First-principles data

Crystal	Symmetry	Theory	Result	expt.
CaTiN2	Pna21	r²SCAN	V/N 14.7 Å3/atom	CaTiN2 (Pmmn): volume 13.41 Å³/atom (293 K, diffraction)
CuGa3Ni4	P4/mmm, tetragonal	r²SCAN	principal EFG component V_zz at the Ni site -2.27 ×10²¹ V/m²; EFG asymmetry parameter η at the Ni site 0.44; size of the Ni NMR quadrupolar coupling C_Q 8.88 MHz; Ni NQR frequency ν_NQR (highest line) 4.58 MHz; principal EFG component V_zz at the Cu site -1.98 ×10²¹ V/m²; EFG asymmetry parameter η at the Cu site 0.01	-